DFT results

DFT-PBE predicts that monoclinic GeSn₂N₄ in #6 (remark: doubtful) has a reciprocal of the direction-averaged inverse hole effective mass of 2.166 m₀.
DFT-PBE predicts that monoclinic VTaAl₂O₈ in #8 has a reciprocal of the direction-averaged inverse hole effective mass of 3.275 m₀.
DFT-PBE predicts that tetragonal scandium orthotantalate (ScTaO₄) in #115 has a reciprocal of the direction-averaged inverse hole effective mass of 1.190 m₀.
DFT-PBEsol gives trigonal AlGa₂N₃ in #156 (+2% biaxial strain in the (0001) plane) a reciprocal of the direction-averaged inverse hole effective mass of 0.480 m₀, an energy relative to the unstrained structure of 11.94 meV/atom and a mean in-plane stress (negative in compression) of 8.509 GPa.
r2SCAN+rVV10 predicts that monoclinic GaInSc₂S₆ in #8 (+1% biaxial strain in the (001) plane) has a reciprocal of the direction-averaged inverse hole effective mass of 0.782 m₀.
SCAN predicts that trigonal AlYN₂ in #156 has a reciprocal of the direction-averaged inverse hole effective mass of 1.969 m₀.
DFT (r2SCAN) gives wurtzite CdSe in P63mc a reciprocal of the direction-averaged inverse hole effective mass of 0.268 m₀, a Hill-averaged shear modulus G_H of 15.08 GPa, a Hill Young's modulus E_H of 41.24 GPa, an elastic stiffness constant C11 of 72.94 GPa and an elastic stiffness constant C12 of 44.41 GPa. When CdSe (P63mc) is measured, the hole mass is 0.6 m_e (density-of-states), the shear modulus is 15.29 GPa (polycrystal, 295 K, from pulse-echo speeds of sound), the Young's modulus is 41 GPa (polycrystal, 298 K), the C11 is 74 GPa (single crystal, 298 K) and the C12 is 46.09 GPa (single crystal, 298 K).
PBE+D3(BJ) gives rhombohedral Ga₂InAlS₆ in #146 (+1.8% shear strain between [0001] and [1-100]) (remark: doubtful) a reciprocal of the direction-averaged inverse hole effective mass of 0.643 m₀.
DFT-PBEsol predicts that rhombohedral ZnBeS₂ in #160 has a reciprocal of the direction-averaged inverse hole effective mass of 0.466 m₀.
DFT-PBEsol gives trigonal ZnCd₂S₂Se in #156 (+0.75% biaxial strain in the (0001) plane) a reciprocal of the direction-averaged inverse hole effective mass of 0.290 m₀, an energy relative to the unstrained structure of 0.582 meV/atom and a mean in-plane stress (negative in compression) of 0.713 GPa.
PBE+D3(BJ) gives trigonal Pb₅MgSe₃Te₃ in #156 a reciprocal of the direction-averaged inverse hole effective mass of 0.511 m₀.
DFT (r2SCAN) gives trigonal GeSi₂ in #164 (+1% biaxial strain in the (0001) plane) a reciprocal of the direction-averaged inverse hole effective mass of 0.211 m₀, an energy relative to the unstrained structure of 2.774 meV/atom and a mean in-plane stress (negative in compression) of 2.083 GPa.
vdW-DF-C09 predicts that orthorhombic Hf₂Mg₃O₇ in #36 (remark: doubtful) has a reciprocal of the direction-averaged inverse hole effective mass of 0.992 m₀.
GLLB-SC gives a two-dimensional structure of ScSbSeSTe a reciprocal of the direction-averaged inverse hole effective mass of 0.559 m₀.
DFT (r2SCAN) gives tetragonal GeSc₂Te₄ in #119 (remark: doubtful) a reciprocal of the direction-averaged inverse hole effective mass of 0.421 m₀.
DFT (LDA) predicts that beta-bismuth(I) iodide has a reciprocal of the direction-averaged inverse hole effective mass of 0.537 m₀.
MS2 gives trigonal ZnMgSe₂ in #156 a reciprocal of the direction-averaged inverse hole effective mass of 0.389 m₀.
DFT (r2SCAN) gives trigonal Li₃Na₃P₂ in #156 a reciprocal of the direction-averaged inverse hole effective mass of 0.618 m₀.
PBE+D3(BJ) gives rhombohedral Mg₂SbI in #160 a reciprocal of the direction-averaged inverse hole effective mass of 0.287 m₀, a Hill-averaged shear modulus G_H of 8.79 GPa, a Hill Young's modulus E_H of 23.34 GPa, an elastic stiffness constant C11 of 50.17 GPa and an elastic stiffness constant C12 of 30.07 GPa.
r2SCAN+rVV10 gives tetragonal MgGeO₂ in #99 (at 1 GPa) (remark: doubtful) a reciprocal of the direction-averaged inverse hole effective mass of 1.061 m₀.
PBE+U gives monoclinic Mn₃LiRbO₆ in #5 a reciprocal of the direction-averaged inverse hole effective mass of 2.083 m₀ and a maximum local spin moment of 3.808 Bohr magnetons.
optB88-vdW gives tetragonal Pb₃Mg₂Se₅ in #139 (+0.8% uniaxial strain along [100]) a reciprocal of the direction-averaged inverse hole effective mass of 0.213 m₀.
DFT-PBEsol gives cubic Al₃BN₄ in #215 (remark: doubtful) a reciprocal of the direction-averaged inverse hole effective mass of 0.768 m₀.
DFT (LDA) gives cubic TiRbCsCl₆ in #216 (remark: doubtful) a reciprocal of the direction-averaged inverse hole effective mass of 1.358 m₀.